GGA-PBEsol gives a neutral Se self-interstitial in Cd₃SSeTe in #156 (24 atoms per supercell) a theoretical widest gap near the Fermi level of 0.270 eV and a theoretical gap between filled and empty levels of 0.270 eV. HSE gives a neutral S vacancy (site 2 of 3) in HfZrS3Se in P3m1 (24-atom cell) (remark: doubtful: the moment doesn't fit the electron count, so bands are partly filled on this k-mesh) a theoretical widest gap near the Fermi level of 0.293 eV, a theoretical gap between filled and empty levels of 0.000 eV, a net spin moment of the cell of 1.5 μB and a largest spin moment on one atom of 0.178 μB. AM05 gives K₂ReI₆ (dipotassium hexaiodorhenate) in #225 (remark: doubtful: it includes the strain energy of another functional's geometry) a formation energy of -0.7 eV per atom. GGA-PBE predicts that MnFeTe₂(101̄0) surface in #164 (10.8 Å slab) has a work function of 4.6 eV. HSE06@PBE predicts that a neutral Te vacancy (site 3 of 4) in Zn₃SeTe₂ in #156 (36 atoms per supercell) has a theoretical widest gap near the Fermi level of 1.339 eV and a theoretical gap between filled and empty levels of 1.339 eV. r²SCAN predicts that Hg at the Ga position (site 3 of 3) in ordered Ga₀.₅Al₀.₅As in #156 (substituted fraction x = 1/9) (remark: doubtful: it includes the strain energy of another functional's geometry) has a substitution energy of 1.8 eV. HSE06@PBE predicts that Al₂GaAs₃ in #44 has a theoretical band gap of 2.1 eV. GGA-PBEsol predicts that Hf at the Ta position in TaSi₂ (tantalum disilicide) in #151 (substituted fraction x = 1/9) has a density of states within about 0.4 eV of the Fermi level of 0.287 states/eV per atom. GFN1-xTB (tight binding) predicts that HfGeSi4N8 in I-4 (remark: doubtful: the cell and its end members may not have kept one structure) has an energy of mixing from GeSi2N4 and HfSi2N4 in the I-42d structure of -128.0 meV/atom. r²SCAN predicts that ordered Ga₀.₆Al₀.₄As₀.₈Sb₀.₂(010) surface in #44 (8.3 Å slab) (remark: doubtful: it includes the strain energy of another functional's geometry) has a surface energy of 0.7 J/m². MS2 gives a sheet of Bi2ScSbSe2Te4 in Pm (1 layer) (remark: doubtful) an electron affinity of 4.5 eV. LDA predicts that a sheet of Ta2TeS3 has a work function of 5.6 eV. revPBE gives Ba2ZrTiO6 in P4/mmm a volume of 14 Å³ per atom. BLYP predicts that Sb at the Cu position in CuCr₂Se₄ in #141 (substituted fraction x = 1/4) has a spin polarisation near the Fermi level of 72.69 %, a net spin moment of the cell of 22.06 μB and a largest spin moment on one atom of 2.822 μB. PET-MAD-S 1.6 (machine-learned potential) predicts that InAl₄GaN₆ in #8 has a shear modulus (Hill average) of 110.5 GPa, a Young's modulus (Hill average) of 277.6 GPa, a highest zone-centre vibration of the computed cell of 818.1 cm⁻¹ and an energy of mixing from InGa5N6 and InAl5N6 in the Cm structure of -6.928 meV/atom. GGA-PBEsol predicts that a neutral Pb vacancy in Li2MgPb in Fm-3m (32-atom cell) (remark: doubtful) has a density of states within about 0.4 eV of the Fermi level of 0.258 states/eV per atom. r²SCAN predicts that neutral In on the Al site in ordered In₀.₅Al₀.₅N in #156 (36 atoms per supercell) has a mean outward shift of the defect site's first shell of neighbours of 0.210 Å and a largest shift of a host atom of 0.212 Å. GGA-PBE gives the (100) surface of CoNiGeSi in P21 (13.5 Å film) (remark: doubtful: it includes the strain energy of another functional's geometry) a surface energy of 0.7 J/m². GGA-PBE predicts that L10 NiCu(110) surface in #123 (7.0 Å slab) (remark: doubtful: it includes the strain energy of another functional's geometry) has a surface energy of 1.9 J/m². HSE06@PBE gives a film with its surfaces parallel to the (110) planes of GaN (gallium mononitride) (ca. 8 Å thick) an ionization energy of 6.6 eV. LDA gives ordered Ga₀.₅Al₀.₅Sb₀.₇₅As₀.₂₅ in #42 (remark: doubtful: it includes the strain energy of another functional's geometry) an energy of mixing from GaAlSb2 and GaAlAs2 in the P-4m2 structure of 13.59 meV/atom. Experimentally, Si3N4 (P31c) has an optical gap of 5.6 eV (powder, diffuse reflectance edge). PW91 gives α-trisilicon tetranitride a theoretical widest gap near the Fermi level of 4.603 eV and a theoretical gap between filled and empty levels of 4.603 eV. In the lab, SnSe (orthorhombic (GeS-type, Pnma)) shows an ionisation energy of 4.92 eV ((100) face, XPS secondary cut-off). GGA-PBE predicts that a 2D slab of α-stannous selenide in #62 (2L) has an ionization energy of 4.3 eV. GGA-PBE gives neutral Ge on the Sn site (4-fold site) in ordered Ge₀.₅Sn₂.₅N₄ in #216 (28-atom supercell, elemental reference states) (remark: doubtful: it includes the strain energy of another functional's geometry) a formation energy of -0.6 eV.